Simulation summary

TiNbO4 in I-4m2, +2.4% biaxial strain in the (001) plane | DFT-PBE | length of lattice vector a: 4.021 Å | c lattice constant: 9.457 Å | volumetric mass density: 4.447 g cm⁻³ | average distance from each atom to its closest neighbor: 2.010 Å | minimum distance from O to its nearest neighbors: 2.004 Å | maximum first-shell bond length around oxygen: 2.043 Å
C15 CaPd$_{2}$ | DFT-r2SCAN | DOS within ~0.2 eV of E$_{F}$: 0.495 states/eV per atom | melting point: 1505 K; vs experiment: melting point 1573 K
ordered Si$_{3.5}$Ge$_{1.5}$C$_{2}$ in R3m, #160, P = 1.5 GPa | SCAN | DOS within ~0.4 eV of E$_{F}$: 0.234 states/eV per atom
ZnPbS2 in R-3m | WC | elastic stiffness c44: 43.82 GPa | Poisson's ratio (Voigt–Reuss–Hill average): 0.329 | polycrystalline longitudinal sound velocity: 4.337 km s⁻¹ | v$_{t}$ (polycrystal): 2.189 km s⁻¹ | elastic-constant Debye temperature T$_{D}$: 266.9 K
chalcopyrite copper indium diselenide, +0.75% shear, axes [100] and [001] | PET-OMat-S (machine-learned potential) | E$_{strained}$ − E$_{unstrained}$: 0.129 meV/atom | τ: 0.218 GPa
TaMoN in P4/nmm, +0.8% uniaxial strain along [100] | PET-MAD-S 1.6 (machine-learned potential) | E$_{strained}$ − E$_{unstrained}$: 0.768 meV/atom | uniaxial stress (tension positive): 2.548 GPa
Re3 S1 Se5, isolated sheet | DFT-r2SCAN (remark: doubtful) | E$_{vac}$ − E$_{F}$: 4.77 eV
C6 Ta4 V1 W1 in P3m1, #156, (0001) in-plane biaxial strain of -1.2% | rev-vdW-DF2 | DOS within ~0.4 eV of E$_{F}$: 0.365 states/eV per atom | E$_{strained}$ − E$_{unstrained}$: 6.255 meV/atom | average in-plane normal stress (+ tensile, − compressive): -7.879 GPa
Co4 Ni1 Si10 in I4/m, #87 | PET-OMat-S (machine-learned potential) | elastic stiffness c44: 76.62 GPa
rock-salt lead(II) selenide, (111) in-plane biaxial strain of +1% | GFN1-xTB (tight binding) | E$_{strained}$ − E$_{unstrained}$: 1.347 meV/atom | average in-plane normal stress (+ tensile, − compressive): 0.806 GPa
N2 Nb1 V1 in Pmm2, #25 | DFT-PBEsol | compression modulus: 339 GPa
CuPt-ordered InGaAs2 in R3m | MACE-MPA-0 (machine-learned potential) | v$_{t}$ (polycrystal): 2.104 km s⁻¹ | elastic-constant Debye temperature T$_{D}$: 234.1 K
Ge1 Ir1 Ni1 Si1 in Pmc2$_{1}$, #26, under uniaxial strain of +2.4% in the [001] direction | DFT-r2SCAN | DOS within ~0.2 eV of E$_{F}$: 0.334 states/eV per atom | uniaxial stress (tension positive): 4.621 GPa
Bi3AlO6 in R3, +3% biaxial strain in the (0001) plane | DFT-PBE | mean atomic volume: 15.0 Å³ per atom
Hf1 O4 Sn1 in I4$_{1}$/a, #88 | DFT-PBEsol (remark: doubtful: it includes the strain energy of another functional's geometry) | E$_{form}$: -2.65 eV atom⁻¹
N8 Pb1 Si5 in Pm, #6 | PET-MAD-S 1.6 (machine-learned potential) | lowest zone-center optical phonon frequency (negative if imaginary): 63.13 1/cm
MnCl2 in C2/m, -3% biaxial strain in the (001) plane, other dimensions held | DFT (LDA) | total magnetic moment per atom: 0.00 μ_B/atom
Fe2 Hf1 Mg1 Pt2 in Imm2, #44, (001) in-plane biaxial strain of +1% | DFT-PBE | mean atomic volume: 15.9 Å³ per atom
Ge4 Pb3 Si1 in P3m1, #156, under uniaxial strain of +1.5% in the [1$\bar{1}$00] direction | DFT-PBE | DOS within ~0.2 eV of E$_{F}$: 0.122 states/eV per atom
Sc2InAlN4 in R-3m, -2% uniaxial strain along [0001] | PET-OMat-S (machine-learned potential) | mean atomic volume: 11.0 Å³ per atom
cobalt (Co) in Fm$\bar{3}$m, #225, under uniaxial strain of -1.5% in the [110] direction | PET-OMat-S (machine-learned potential) | mean atomic volume: 10.8 Å³ per atom; vs experiment: unstrained Co (Fm-3m): volume 11.13 Å³/atom (291 K, diffraction)
O6 Sn1 Sr1 Ti2 in P4/mmm, #123 | TPSS (remark: doubtful: it includes the strain energy of another functional's geometry) | E$_{form}$: -2.76 eV atom⁻¹
magnesium germanium nitride (MgGeN$_{2}$) in R$\bar{3}$m, #166 | vdW-DF-C09 | compression modulus: 185 GPa
Fe8 Hf3 Nb1 in P3m1, #156, under uniaxial strain of +1.6% in the [0001] direction | DFT-PBE | mean atomic volume: 14.0 Å³ per atom